Na3AlP2 (Ibam) was studied in DD-r2SCANH, where its calculated band gap equals 2.7 eV.
Within r²SCAN, ZnCr5S8 (I-4m2) is found to have a largest atomic moment of 3.22 μB, a magnetisation of 0.74 T and a lead of parallel spins over the best other order of 7 meV per magnetic atom.
Cs1 Na1 O3 Zr1 (Cmcm, #63) was studied in r2SCAN+rVV10, where its formation energy equals -2.8 eV per atom.
Within r²SCAN, Cu3 Li1 Si1 (Cmcm, #63) is found to have a density of 6.50 g/cm³, an energy above competing phases of 32 meV/atom, a cohesive energy of 3.74 eV/atom and a states at Fermi level of 0.23 per eV per atom.
LuOF (P4/nmm) was studied in r²SCAN, where its calculated band gap equals 3.6 eV.
Within r²SCAN, Na1 O3 (Imm2, #44) is found to have a volume of 13 Å³ per atom. Experimentally, it has a volume of 13.33 Å³/atom (diffraction).
AgMnRuBr6 (P312) was studied in r2SCAN+U+rVV10, where its formation energy equals -0.7 eV per atom.
CaCuSn (P63/mmc) was studied in PBE, where its density equals 5.39 g/cm³, its energy above competing phases equals 45 meV/atom, its cohesive energy equals 3.28 eV/atom and its states at Fermi level equals 0.47 per eV per atom.
Within a learned potential, harmonic, on a structure that the potential relaxed and DFT didn't, F4 Mo1 N4 Si3 (R3m, #160) is found to have a lowest optical phonon at Γ (negative if imaginary) by a learned potential of -33 cm⁻¹, a highest phonon at Γ without the LO shift by a learned potential of 1082 cm⁻¹, a lowest phonon among the waves that double the cell (negative if imaginary) by a learned potential of -33 cm⁻¹, a most imaginary phonon (negative, or 0 if there is none) by a learned potential of -33 cm⁻¹ and a top of the phonon spectrum by a learned potential of 1083 cm⁻¹.
Within HSE06, titanite-type CaSi2O5 is found to have a magnetic moment of 0.0 μB per atom.
cotunnite-type SrH2 (Pnma, #62) was studied in PBE, where its volume equals 15 Å³ per atom. In the lab, SrH2 (Pnma) shows a volume of 14.93 Å³/atom (293 K, diffraction).
Within r2SCAN+rVV10, Ag1 Sc1 Sr1 Te3 (Cmcm, #63) is found to have a density of 5.99 g/cm³ and a cohesive energy of 4.09 eV/atom.